DFT results

Compound	Space group	Case	experimental value	Theory	Remark	Result
LaRh2B2C	I4/mmm	(100) surface, 5.8 Å film	-	DFT (r2SCAN)	-	D(E) averaged from about 0.2 eV below to about 0.2 eV above EF 0.356 states/eV per atom
chalcopyrite CdSnAs2	I-42d	-	-	DFT (r2SCAN)	-	V/N 28 Å³/atom
W2S3Se	P3m1, trigonal	-	-	PBE+D3(BJ)	-	lattice constant a 3.183 Å; lattice parameter c 12.30 Å
scandium gallium nitride ScGaN2	P3m1, trigonal	-	-	DFT (PBEsol)	-	V/N 13 Å³/atom
Ge3Si3N8	Pm, monoclinic	substitutional C on the N site (site 3 of 8), substituted fraction x = 1/16	-	DFT (PBE)	doubtful: it includes the strain energy of another functional's geometry	substitution energy 3.1 eV
MgCuSn	F-43m	neutral B interstitial, 24-atom cell	-	DFT (r2SCAN)	-	D(E) averaged from about 0.4 eV below to about 0.4 eV above EF 0.285 states/eV per atom
AlSb (aluminium antimonide)	F-43m, cubic	(110)-oriented surface, d_slab = 15.4 Å	ionisation energy = 5.22 eV ((110) face)	HSE06@PBE	-	ionization potential (IP) 5.1 eV
Li4GeO4 (lithium orthogermanate)	Cmcm, orthorhombic	neutral vacant Li site (site 1 of 2), 36-atom supercell, elemental reference states	-	SevenNet-l3i5 (machine-learned potential)	-	defect formation enthalpy ΔHf 3.7 eV
Pt2STe	R3m, rhombohedral	two-dimensional crystal, 4-layer	-	DFT (PBE)	-	D(E) averaged from about 0.2 eV below to about 0.2 eV above EF 0.522 states/eV per atom
titanium niobium aluminum carbide TiNbAlC	P-3m1, trigonal	(11-20)-oriented surface, d_slab = 4.6 Å	-	DFT (PBEsol)	-	D(E) averaged from about 0.2 eV below to about 0.2 eV above EF 0.748 states/eV per atom
hafnium zirconium sulfide Hf2ZrS3	R32, rhombohedral	-	-	DFT (PBE)	-	enthalpy of formation -1.6 eV atom⁻¹
Pt2Si	P-62m	(10-10) surface, 22.5 Å film	Pt2Si (I4/mmm): work function = 5.6 eV	r²SCAN+rVV10	-	workfunction 5.3 eV
thortveitite-type In2Ge2O7	C2/m	(110) surface, 5.2 Å film	-	PBE0@PBE	-	CBM depth below vacuum 5.1 eV
hafnium zirconium niobium telluride HfZrNbTe6	-	substitutional Br on the Te site (next to 1 Hf and 2 Zr) in a sheet, substituted fraction x = 1/18	-	DFT (PBE)	doubtful	workfunction 4.6 eV
C15 TaCo2	-	substitutional Zr on the Ta site, substituted fraction x = 1/8	-	DFT-LDA	doubtful: it includes the strain energy of another functional's geometry	substitution energy -0.1 eV
CoAgCuPd intermetallic	P3m1, trigonal	-	-	MS2	doubtful: it includes the strain energy of another functional's geometry	enthalpy of formation 0.2 eV atom⁻¹
BiSbV2O8	P422, tetragonal	-	-	DFT (PBEsol)	-	direction-averaged hole mass mh (harmonic mean) 0.299 m_0; highest phonon frequency at q = 0 for the cell used in the calculation 763.3 cm^-1
lithium bismuth lead oxide LiBiPb2O6	R3, rhombohedral	-	-	DFT (PBE)	-	calculated widest DOS gap near the Fermi level EF 0.841 eV; calculated ε(lowest unoccupied) − ε(highest occupied) 0.841 eV
InTe (indium(II) telluride)	R3m, rhombohedral	two-dimensional crystal, 2-layer	InTe (P63/mmc): band gap = 2.1 eV (film, 1 layer, scanning tunnelling spectroscopy)	revPBE+D3(BJ)	-	calculated minimum direct band gap 1.143 eV
tetragonal thallium indium telluride	-	(100)-oriented surface, d_slab = 12.6 Å	-	DFT (r2SCAN)	-	ionization potential (IP) 5.6 eV
HgZnSeTe	R3m, rhombohedral	-	-	Stillinger-Weber (force field)	-	bulk modulus K 55 GPa
InGaSSe	P3m1, trigonal	neutral Se-on-S antisite defect (site 4 of 4), 48-atom host supercell	-	PBE+D3(BJ)	-	average outward displacement of the defect's nearest neighbors 0.064 Å; greatest distance moved by any host atom 0.065 Å
ZrSiC2	P3m1, trigonal	(11-20)-oriented surface, d_slab = 8.2 Å	-	PET-OMat-S (machine-learned potential)	doubtful: the cells may differ in a second way, such as a distortion that only some of them made, so their differences needn't come from the stated change	specific surface energy 1.1 J m-2
GeP (germanium monophosphide)	-	two-dimensional crystal	-	DFT-LDA	-	ionization potential (IP) 5.9 eV
wurtzite aluminium nitride	P6_3mc, hexagonal	(10-10)-oriented surface, d_slab = 5.4 Å	-	DFT-LDA	-	average nearest-neighbor distance 1.785 Å; slab thickness between the outermost nuclei 3.469 Å; minimum interatomic distance 1.763 Å
hcp elemental lead	-	(10-10)-oriented surface, d_slab = 9.0 Å	-	DFT (PBEsol)	-	D(E) averaged from about 0.2 eV below to about 0.2 eV above EF 0.607 states/eV per atom
tungsten molybdenum sulfide WMo3S8	Pmm2, orthorhombic	substitutional Se on the S site (site 4 of 4), substituted fraction x = 1/16	-	SCAN	doubtful: it includes the strain energy of another functional's geometry	substitution energy 0.4 eV
tungsten molybdenum rhenium sulfide W2MoReS8	Pmm2, orthorhombic	neutral vacant W site (site 2 of 2), 24-atom supercell, elemental reference states	-	rev-vdW-DF2	doubtful: it includes the strain energy of another functional's geometry	defect formation enthalpy ΔHf 5.7 eV
zirconium cobalt boride ZrCo3B2	P6/mmm, hexagonal	-	-	LAK	-	calculated energy gap 0.0 eV
corundum-type indium sesquioxide	R-3c, rhombohedral	(10-11)-oriented surface, d_slab = 6.9 Å	-	PET-MAD-S 1.6 (machine-learned potential)	-	specific surface energy 1.1 J m-2
tungsten molybdenum silicide W2MoSi6	C222, orthorhombic	(001)-oriented surface, d_slab = 6.6 Å	-	DFT (PBE)	doubtful: it includes the strain energy of another functional's geometry	specific surface energy 2.1 J m-2
cerium ruthenium silicide CeRu2Si2	I4/mmm, tetragonal	-	-	DFT (PBEsol)	-	net magnetization 0.0 μB per atom